{"compound": "Au3Zn intermetallic", "space_group": "Pm-3m", "method": "optB88-vdW", "average volume per atom [Å³/atom]": 17.4, "lab value": "Au3Zn (Cmce): volume 16.26 Å³/atom (diffraction)"}
{"compound": "indium aluminum nitride (InAlN2)", "space_group": "P3m1", "system": "at the lattice parameters of GaAlN2", "method": "GGA-PBE", "calculated direct band gap [eV]": 0.850, "lab value": "Al0.5In0.5N (alloy, wurtzite, P63mc): optical gap 2.56 eV (film, sputtered on sapphire, degenerate n-type 10^20-10^21 cm-3, Burstein-Moss shifted)"}
{"compound": "barium palladium zinc arsenide (BaPdZnAs2)", "space_group": "C2/m", "system": "biaxial ε∥ = +0.8%, (001) plane", "method": "GGA-PBE", "electronic density of states near the Fermi level (within about 0.2 eV) [states/eV per atom]": 0.471, "strain-induced change in total energy [meV/atom]": 0.768, "mean biaxial stress (tension positive) [GPa]": 0.876}
{"compound": "Al4CdAs4S", "space_group": "R3m", "method": "PET-OMat-S (machine-learned potential)", "incompressibility [GPa]": 63}
{"compound": "niobium monophosphide (NbP)", "space_group": "P-6m2", "method": "PET-OMAD-S (machine-learned potential)", "remark": "without LO-TO splitting", "ω_max(Γ) [cm-1]": 363, "lab value": "NbP (I41md): highest zone-centre phonon 391 cm⁻¹ (single crystal, Raman at room temperature)"}
{"compound": "cobalt tungsten phosphide (CoWP)", "space_group": "Pnma", "method": "GGA-PBE", "remark": "doubtful: the average over energy may be far from the value at the Fermi level itself, and can even change the other way", "electronic density of states near the Fermi level (within about 0.4 eV) [states/eV per atom]": 0.636}
{"compound": "calcium zinc phosphide (CaZn2P2)", "space_group": "P-3m1", "system": "biaxial ε∥ = +3%, (10-10) plane", "method": "GGA-PBEsol", "lowest optical-branch frequency at the BZ center (negative for an imaginary mode) [cm-1]": 82.21}
{"compound": "rutile magnesium difluoride", "space_group": "P4_2/mnm", "method": "GW (G0W0@PBE)", "calculated VBM–CBM gap [eV]": 11.12, "lab value": "optical gap 11.8 eV (single crystal)"}
{"compound": "In2AlGaSSe3", "space_group": "P3m1", "system": "+1.6% uniaxial strain along [1-100]", "method": "LDA", "hole effective mass (harmonic mean over directions) [m0]": 0.168}
{"compound": "In3GaSe3S", "space_group": "P3m1", "system": "+0.5% biaxial strain in the (0001) plane", "method": "HSE06", "calculated VBM–CBM gap [eV]": 1.14}
{"compound": "cadmium mercury zinc sulfide (Cd2HgZnS4)", "space_group": "P3m1", "method": "PET-OMAD-S (machine-learned potential)", "average volume per atom [Å³/atom]": 23.5}
{"compound": "hexagonal close-packed technetium", "method": "GGA-PBEsol", "density ρ [g/cm3]": 11.64, "⟨dNN⟩ [angstrom]": 2.684, "length of lattice vector a [angstrom]": 2.722, "c lattice constant [angstrom]": 4.352, "⟨d⟩ from the Tc site to its 6 NNs [angstrom]": 2.684, "lab value": "density 11.47 g/cm³ (hcp), a = 2.735, c = 4.388 Å (hcp, 298 K)"}
{"compound": "Heusler InCu2Y", "method": "SevenNet-l3i5 (machine-learned potential)", "average volume per atom [Å³/atom]": 18.4, "lab value": "volume 17.98 Å³/atom (diffraction)"}
{"compound": "MnFe2Ni9 intermetallic", "space_group": "P-3m1", "system": "uniaxially strained by -0.75% along [1-100]", "method": "GGA-PBEsol", "length of lattice vector a [angstrom]": 4.919, "c lattice constant [angstrom]": 6.064, "density ρ [g/cm3]": 9.036, "⟨dNN⟩ [angstrom]": 2.453, "minimum first-shell distance around Fe [angstrom]": 2.459, "maximum first-shell Fe–neighbour separation r_max [angstrom]": 2.479}
{"compound": "Cd2Si2As3Cl3", "space_group": "Cm", "method": "rev-vdW-DF2", "calculated VBM–CBM gap [eV]": 0.00}
{"compound": "indium chloride (In5Cl9)", "space_group": "R-3c", "system": "biaxial ε∥ = +1.2%, (0001) plane", "method": "GGA-PBEsol", "strain-induced change in total energy [meV/atom]": 0.583, "mean biaxial stress (tension positive) [GPa]": 0.388}
{"compound": "SiSn", "space_group": "Imm2", "method": "GFN1-xTB (tight binding)", "incompressibility [GPa]": 62}
{"compound": "Bi5SbSe2Te7", "space_group": "P3m1", "method": "PET-OMat-S+D3(BJ) (machine-learned potential)", "remark": "without LO-TO splitting", "ω_max(Γ) [cm-1]": 165}
{"compound": "rutile-type silicon(IV) oxide", "method": "RPBE", "remark": "doubtful: it includes the strain energy of another functional's geometry", "ΔE vs. anatase [meV/atom]": -38.81}
{"compound": "GeSi5N8", "space_group": "I-4", "system": "+1.5% uniaxial strain along [110]", "method": "revPBE", "calculated direct band gap [eV]": 3.935}
{"compound": "Zr2PtNiSi4", "space_group": "Pm", "method": "SevenNet-l3i5 (machine-learned potential)", "polycrystalline shear modulus in the Voigt-Reuss-Hill approximation [GPa]": 41.21, "E_Hill [GPa]": 110.1, "Poisson's ratio (Hill)": 0.336, "speed of sound (longitudinal, polycrystalline) [km s⁻¹]": 4.944, "shear sound speed (polycrystalline) [km s⁻¹]": 2.456, "θD^el [K]": 321.2}
{"compound": "HfSiC2", "space_group": "P6_3mc", "system": "+1.6% (0001) biaxial strain, out-of-plane dimension fixed", "method": "GGA-PBEsol", "lowest optical-branch frequency at the BZ center (negative for an imaginary mode) [cm-1]": 52.82}
{"compound": "Bi2BrICl4", "system": "sheet, +0.5% biaxial strain in its plane", "method": "GGA-PBEsol", "electron effective mass m* [m0]": 0.68}
{"compound": "MoWGe2Si2", "space_group": "C2/m", "system": "biaxial ε∥ = -0.75%, (010) plane", "method": "GGA-PBEsol", "maximum first-shell Mo–neighbour separation r_max [angstrom]": 2.658, "strain perpendicular to the (010) plane [%]": 0.417}
{"compound": "lithium iron copper oxide (Li2FeCuO4)", "space_group": "I-4m2", "method": "PBE+U", "electronic density of states near the Fermi level (within about 0.2 eV) [states/eV per atom]": 0.179, "spin polarisation in the vicinity of the Fermi level [%]": 56.85, "max. atomic spin moment ms [μ_B]": 3.875}
{"compound": "Al4PAs2Sb", "space_group": "P3m1", "method": "GGA-PBEsol", "calculated direct band gap [eV]": 0.461}
{"compound": "palladium nickel germanide (PdNi3Ge4)", "space_group": "Pm", "system": "-2.4% (010) biaxial strain, out-of-plane dimension fixed", "method": "GGA-PBEsol", "⟨dNN⟩ [angstrom]": 2.333, "minimum first-shell distance around Ni [angstrom]": 2.268, "maximum first-shell Ni–neighbour separation r_max [angstrom]": 2.798}
{"compound": "19H-carborundum", "system": "biaxial ε∥ = -1%, (10-10) plane", "method": "PET-OMat-S+D3(BJ) (machine-learned potential)", "average volume per atom [Å³/atom]": 10.1, "lab value": "unstrained SiC (P3m1): volume 10.34 Å³/atom (diffraction)"}
{"compound": "Zn5S2Se2Te", "space_group": "R3m", "system": "biaxial ε∥ = +1.6%, (10-10) plane", "method": "GGA-PBE", "strain-induced change in total energy [meV/atom]": 3.675, "mean biaxial stress (tension positive) [GPa]": 1.653}
{"compound": "disodium carbonate (Na2CO3)", "space_group": "P6_3/mmc", "system": "biaxial ε∥ = +3%, (0001) plane", "method": "PET-OMAD-S (machine-learned potential)", "average volume per atom [Å³/atom]": 12.7, "lab value": "unstrained Na2CO3 (C2/m): volume 11.39 Å³/atom (110 K, diffraction)"}
{"compound": "TlCu2LaBa2O7", "space_group": "Pmm2", "system": "uniaxially strained by +0.5% along [001]", "method": "GGA-PBEsol", "strain-induced change in total energy [meV/atom]": 0.133, "uniaxial stress (+ tensile, − compressive) [GPa]": 0.638}
{"compound": "scandium indium nitride (ScIn3N4)", "space_group": "Pm-3m", "system": "uniaxially strained by +1.2% along [111]", "method": "GGA-PBE", "remark": "without LO-TO splitting", "ω_max(Γ) [cm-1]": 466}